face-centered cubic Co
functional: WC
density of states within about 0.4 eV of the Fermi level: 1.070 states/eV per atom
spin polarisation near the Fermi level: -68.49 %
largest spin moment on one atom: 1.691 μB
Drude plasma energy (mean over directions): 7.365 eV
resistivity times mean free path, ρλ (mean over directions): 4.572 10⁻¹⁶ Ω m²
measured: Co (P63/mmc): plasma energy 3.97 eV (Drude fit by eye to infrared optical constants), product of resistivity and mean free path 12.2 10⁻¹⁶ Ω m² (film, by Fuchs' model, Fuchs-Sondheimer fit of resistivity against thickness); Co (cubic close-packed (fcc), nanocrystalline, Fm-3m): ordered moment 1.8 μB (film, 21.6 nm, for Co, 300 K, SQUID magnetometry)

scandium indium oxide ScIn3O6 in R3, no. 146, Ca atom occupying a Sc lattice site, 1-in-4 replacement
functional: PET-OMat-S (machine-learned potential)
substitution energy: 2.96 eV

Sc3ZrB2C4 in Amm2, no. 38
functional: GGA-PBEsol
formation energy: -0.65 eV per atom

L1₁-ordered CuPt, (11-20) slab, 5.5 Å thick film
functional: GGA-PBE
mean distance to the nearest neighbour: 2.594 Å
distance between the film's outermost nuclei: 4.009 Å
shortest distance between two atoms: 2.575 Å

gallium aluminum antimonide Ga2AlSb3 in Imm2, no. 44, (010) slab, 13.0 Å thick film
functional: GGA-PBEsol
electron affinity: 4.14 eV

Bi4Sb2Te9, Pb substituting for Sb in a sheet, 1 in 4
functional: r²SCAN
remark: doubtful: it includes the strain energy of another functional's geometry
substitution energy: -0.18 eV

ScLaSi2O7 in C2, no. 5, neutral O vacancy defect (site 2 of 4), supercell size: 33 atoms
functional: r²SCAN
mean outward shift of the defect site's first shell of neighbours: -0.233 Å
largest shift of a host atom: 0.265 Å

Au in Fm-3m, (111) surface, 11.8 Å film
functional: WC
density of states within about 0.2 eV of the Fermi level: 0.301 states/eV per atom

3R-MoS2, nanosheet, 2 ML
functional: DFT-LDA
remark: doubtful
electron affinity: 4.45 eV
measured: MoS2 (P63/mmc): electron affinity 4 eV

ordered GaSe0.875S0.125 in Cm, no. 8
functional: HSE06@PBE
theoretical band gap: 1.57 eV

tin molybdenum sulfide SnMoS4 in Pmmn, no. 59
functional: GGA-PBE
theoretical band gap: 0.00 eV

GeSb2STe3 in R3m, no. 160
functional: HSE
remark: doubtful: the step to a band edge, which was taken from another method's bands, may not hold here
theoretical smallest direct gap: 0.527 eV

Ti4CaSrBa2O12 in I4/mmm, no. 139
functional: DFT-LDA
formation energy: -3.53 eV per atom

Se in Pbam, no. 55, (110) slab, 14.5 Å thick film
functional: GGA-PBEsol
remark: doubtful: differences from other cells or methods may come from unequal k-meshes, smearings or other settings
surface energy: 0.12 J/m²
measured: Se (P3121): mean surface energy 0.291 J/m² (sessile drop)

MoP in P-6m2, (11-20) surface, 8.0 Å film
functional: DFT-LDA
density of states within about 0.2 eV of the Fermi level: 0.942 states/eV per atom

In2NAs in P3m1, no. 156, (11-20) slab, 3.9 Å thick film
functional: GGA-PBEsol
electron affinity: 3.77 eV

yttrium oxide Y2O3 in R-3c, no. 167, (0001) slab, 10.1 Å thick film
functional: GGA-PBE
ionization energy: 3.54 eV

pyrite-type MgTe2 in Pa-3, (111) surface, 12.3 Å film
functional: LAK
remark: doubtful: it includes the strain energy of another functional's geometry
surface energy: 0.72 J/m²

yttrium scandium gallium nitride YSc4GaN6 in P2/m, no. 10
functional: MACE-MPA-0 (machine-learned potential)
shear modulus (Hill average): 112.4 GPa
Young's modulus (Hill average): 277.5 GPa
Poisson's ratio (Hill average): 0.234

Hg2SeTe in Pmc21, (010) surface, 7.7 Å film
functional: r²SCAN+D3(BJ)
remark: doubtful: it includes the strain energy of another functional's geometry
surface energy: 0.22 J/m²

Na3BSeS2 in C2/c, no. 15
functional: GGA-PBEsol
remark: doubtful
hole mass (harmonic mean over directions): 1.663 m_e

ordered Hf0.5Zr0.5O2 in P21, no. 4
functional: GGA-PBEsol
theoretical band gap: 3.87 eV

zinc-blende Si0.5Ge0.5, (110) slab, H-terminated 9.9 Å slab
functional: HSE06@PBE
ionization energy: 4.88 eV

LuNbO4 in P2/c, (001) surface, 7.8 Å film
functional: r²SCAN+rVV10
ionization energy: 7.58 eV